Computed values

When ordered Hf₀.₅Ti₁.₅Cu in #99 is calculated with MACE-MPA-0 (machine-learned potential), the V/N is 16 Å³ per atom. We ran SevenNet-l3i5 (machine-learned potential) on EuAuAs in P63/mmc and found that its V/N is 24 Å³ per atom. We ran r²SCAN on Hf₃P in #82 and found that its V/N is 19 Å³ per atom. When Ba₃SiO in #140 is calculated with MACE-MPA-0 (machine-learned potential), the V/N is 31 Å³ per atom. We ran DFT-LDA on Ca6SnSiNF in F-43m and found that its V/N is 21 Å³ per atom. We ran GGA-PBEsol on HfW2TiO8 in Immm and found that its V/N is 11 Å³ per atom. We ran HSE on VW₃Pd₂ in #99 and found that its V/N is 15 Å³ per atom. When Ta₃NbV₂N₃ in #1 is calculated with GGA-PBEsol, the V/N is 12 Å³ per atom. When ZrAu2Ga in Fm-3m is calculated with PBEsol+SOC, the V/N is 18 Å³ per atom. When HfTi3Mo2C4N2 in C2 is calculated with TM, the V/N is 10 Å³ per atom. We ran r²SCAN on SrCaMg2Co2Ga4 in P4/mmm and found that its V/N is 20 Å³ per atom. We ran MACE-MPA-0 (machine-learned potential) on PbBiAsO₅ in #2 and found that its V/N is 17 Å³ per atom. We ran r²SCAN on In₃BNP₃ in #8 and found that its V/N is 19 Å³ per atom. We ran MACE-MPA-0 (machine-learned potential) on EuPd₅ in #65 and found that its V/N is 19 Å³ per atom. In the lab, ZnTe (F-43m) shows a volume of 28.22 Å³/atom (diffraction). We ran r²SCAN on zinc telluride in #136 and found that its V/N is 30 Å³ per atom. When Fe2Pd12ZnHg in I4/mmm is calculated with PET-OMat-S (machine-learned potential), the V/N is 15 Å³ per atom.